zincblende BP, under uniaxial strain of -1.5% in the [111] direction | PBE+D3(BJ) | strain energy: 3.539 meV atom⁻¹ | σ_uniaxial (tensile > 0): -6.560 GPa
CsSnF3 in Pm-3m | DFT-r2SCAN | Poisson's ratio (Voigt–Reuss–Hill average): 0.335 | polycrystalline P-wave velocity: 3.854 km s⁻¹ | transverse wave speed cT in a polycrystalline solid: 1.919 km s⁻¹ | Debye temperature from elastic constants: 231.7 K
Mg3F2Br4 in I4/mmm | DFT (LDA) | average volume per atom: 25 Å^3/atom
ZrSSe in R3m, in the MoSSe lattice | DFT (LDA) | DOS near EF (about ±0.2 eV): 0.786 states/eV per atom | Fermi-surface average of vF: 2.512 10⁵ m/s
YSc2Al2N5 in R3m | MACE-MPA-0 (machine-learned potential) | bulk modulus B: 203 GPa
AuSbTe2O8 in P2 | HSE06@PBE | calculated direct band gap: 1.648 eV
PtNiCu2Al4 in Pmmm | PET-OMat-S (machine-learned potential) | modulus of rigidity (Hill average): 44.01 GPa | Young's modulus (Voigt–Reuss–Hill average): 119.5 GPa
ScAlN2 in P3m1 | DFT-HSE06 | calculated direct band gap: 4.525 eV
KAgGeF6 in F-43m | DFT-r2SCAN | formation enthalpy: -2.5 eV/atom
cubic ZrN | DFT-r2SCAN | DOS near EF (about ±0.2 eV): 0.324 states/eV per atom | Fermi-surface average of vF: 10.46 10⁵ m/s | modulus of rigidity (Hill average): 160.8 GPa | Young's modulus (Voigt–Reuss–Hill average): 401.0 GPa | elastic stiffness c11: 562.3 GPa | elastic stiffness c12: 115.3 GPa [lab value: shear modulus = 160 GPa, Young's modulus = 510 GPa (fcc), C11 = 471 GPa (295 K, neutron scattering), C12 = 88 GPa (rock salt)]
Y2O3 in R-3c | DFT-PBE | density: 5.078 g cm⁻³ | ⟨dNN⟩: 2.244 Å | length of lattice vector a: 5.804 Å | lattice parameter c: 15.19 Å | average distance from the Y site to its 6 nearest neighbors: 2.305 Å [lab value: Y2O3 (cubic, Ia-3): density = 5.03 g/cm³ (theoretical density)]
CoAg2Cu in Pmm2, at 3 GPa | DFT-PBE | total magnetic moment per atom: 0.4 μ_B/atom